{"formula": "tetragonal Ge₇Se₁₂Cl₄", "sg": "P4̄, no. 81", "xc": "r2SCAN+rVV10", "V/N [Å^3/atom]": 27.4}
{"formula": "monoclinic TiY₂Sb₄F₃₀", "sg": "C2/m, no. 12", "xc": "r²SCAN", "ΔH_f [eV per atom]": -3.03}
{"formula": "ZnReSbO7", "sg": "P-3", "xc": "HSE", "theoretical E_gap [eV]": 4.34}
{"formula": "Zn4Se3Cl2", "sg": "I-4m2", "xc": "HSE", "theoretical E_gap [eV]": 2.98}
{"formula": "cinnabar mercury(II) telluride", "experiment": "HgTe (F-43m): volume = 34.01 Å³/atom (diffraction)", "xc": "r2SCAN+rVV10", "V/N [Å^3/atom]": 31.0}
{"formula": "orthorhombic AlPd₄MgLi₄", "sg": "Cmmm, no. 65", "xc": "r²SCAN", "B_0 [GPa]": 45}
{"formula": "Cs8K4La4H3F21", "sg": "P-1", "case": "(011) surface", "xc": "r²SCAN", "surface energy per unit area [J/m²]": 0.29}
{"formula": "orthorhombic Cr₃BO₆(121) slab", "sg": "Pnma, no. 62", "xc": "r²SCAN", "surface energy per unit area [J/m²]": 1.77}
{"formula": "trigonal magnesium chromate(VI)", "sg": "P3₁21, no. 152", "case": "(011̄2) slab, non-spin-polarized", "xc": "r²SCAN", "ionization energy [eV]": 8.05}
{"formula": "cubic Lu₂CaO₄", "sg": "Fd3̄m, no. 227", "experiment": "Lu2CaO4 (Pnma): volume = 13.29 Å³/atom (diffraction)", "xc": "r²SCAN", "V/N [Å^3/atom]": 15.0}
{"formula": "(COS)(CO2)7", "sg": "R3", "case": "(10-14) surface", "xc": "r2SCAN+rVV10", "surface energy per unit area [J/m²]": 0.12}
{"formula": "triclinic Ir₈PdBa₇F₄₈", "sg": "P1, no. 1", "xc": "r²SCAN", "density [g/cc]": 6.34, "cohesion energy [eV per atom]": 4.39}
{"formula": "orthorhombic AlTa₂B₂", "sg": "Pmmn, no. 59", "xc": "r²SCAN", "theoretical E_gap [eV]": 0.00}
{"formula": "hexagonal SnAgLa₃S₇", "sg": "P6₃, no. 173", "xc": "r²SCAN", "modulus of rigidity [GPa]": 29, "elastic modulus [GPa]": 76}
{"formula": "triclinic Y₂SrSi₃O₁₀", "sg": "P1̄, no. 2", "xc": "r²SCAN", "ΔH_f [eV per atom]": -3.44}
{"formula": "Ge2TeO6", "sg": "P31m", "xc": "r2SCAN+D4", "density [g/cc]": 6.22, "decomposition energy ΔE_d (compound minus competing phases) [meV/atom]": 106}